Calculated properties

HSEsol predicts that CdAlSbS (R3m) has a calculated band gap of 0.89 eV.

HSE06 gives BeHgS₅Zn₃ (No. 44) a calculated band gap of 2.58 eV.

vdW-DF-cx predicts that NbO₁₀Ta₃ (No. 8) (biaxial ε_∥ = -1.6%, (001) plane) has a calculated band gap of 2.21 eV.

HSE06 predicts that AuKPSe₃ (No. 12) (uniaxially strained by +1.2% along [100]) has a calculated band gap of 2.04 eV. Measurements on unstrained AuKPSe3 (C2/m) find a band gap of 1.93 eV (powder, 295 K, diffuse reflectance absorption edge).